Simulation summary

Within SOGGA, CoRuPt2Ni6Al6 (space group Imm2) is found to have a volume of 12 Å³/atom.
Within r²SCAN, Mg4Cd4S4Te3Se (space group I4/mmm) is found to have a volume of 23 Å³/atom.
Mg2PdBi (space group P4/mmm) was studied in r²SCAN, where its volume equals 21 Å³/atom.
Within MACE-MPA-0 (machine-learned potential), Ta2ReMn (space group Pmma) is found to have a volume of 16 Å³/atom.
ZrMo2B4 (space group Immm) was studied in r²SCAN+D3(BJ)-ATM, where its volume equals 10 Å³/atom.
Ge5Sb3 (space group Pm-3m) was studied in LDA, where its volume equals 22 Å³/atom.
Within PET-OMat-S (machine-learned potential), Rb2MnCu2Te4 (space group C2/m) is found to have a volume of 31 Å³/atom.
SrMgCu2Zn2 (space group P-3m1) was studied in SevenNet-0 (machine-learned potential), where its volume equals 20 Å³/atom.
Within rVV10, V2Se (space group P4/nmm) is found to have a volume of 16 Å³/atom.
Within r²SCAN, Mo4WAl (space group C2/m) is found to have a volume of 16 Å³/atom.
Within r²SCAN, Li14Cu2O9 (space group P-3) is found to have a volume of 9 Å³/atom.
ordered Zr0.75Ti0.25Te3 (space group Cm) was studied in rVV10, where its volume equals 30 Å³/atom.
Within vdW-DF2, Ca3PBrCl2 (space group P4/mmm) is found to have a volume of 29 Å³/atom.
Within MACE-MPA-0 (machine-learned potential), Rh5AgIn4 (space group P4/mmm) is found to have a volume of 17 Å³/atom.
Ba2CoNiGa4 (space group P-1) was studied in PBEsol, where its volume equals 21 Å³/atom.
In the lab, UO3 (Pm-3m) shows a volume of 18.06 Å³/atom (diffraction). Within rVV10+U, alpha-UO3 (space group P-3m1) is found to have a volume of 13 Å³/atom.
ordered Ba0.5Sr0.5Te (space group R-3m) was studied in r²SCAN, where its volume equals 41 Å³/atom.
Zr2Sn2S7Se (space group Pm) was studied in rVV10, where its volume equals 24 Å³/atom.
Within PBEsol, La2Fe3CoAs2N2 (space group Cm) is found to have a volume of 14 Å³/atom.
Co6NiAgCu4 (space group Cm) was studied in r²SCAN, where its volume equals 12 Å³/atom.
MgCN2 (space group P63/mmc) was studied in r²SCAN, where its volume equals 11 Å³/atom.
Within vdW-DF3-opt1, MoRh6Ge (space group P4/mmm) is found to have a volume of 14 Å³/atom.
In4Bi3SbS8 (space group R-3m) was studied in MACE-MPA-0 (machine-learned potential), where its volume equals 26 Å³/atom.
Experimentally, MgSiO3 (Pbca) has a volume of 10.41 Å³/atom (diffraction). MgSiO3 (space group Cm) was studied in rigid-ion Morse (force field), where its volume equals 10 Å³/atom.
Within PBEsol, HfZr3Co4Zn2 (space group C2) (remark: doubtful: it relaxed to a cell whose proportions differ from the given one's by over 8%) is found to have a volume of 15 Å³/atom.
Within PBEsol, Ru4Co4Si3Ge (space group Pm) is found to have a volume of 12 Å³/atom.
Fe2ZnAl (space group P4/mmm) was studied in PBEsol, where its volume equals 12 Å³/atom.
Al3B2As5 (space group I-4m2) was studied in r²SCAN, where its volume equals 19 Å³/atom.
Within r²SCAN, CuIrS2 (space group C2/m) is found to have a volume of 17 Å³/atom.
Na4UO5 (space group I4/m) was studied in N12, where its volume equals 13 Å³/atom.
Within r²SCAN, Y2Pd2Au (space group P4/mbm) is found to have a volume of 21 Å³/atom.
AlGaTeSe4 (space group I-4) was studied in MS-B86bl, where its volume equals 28 Å³/atom.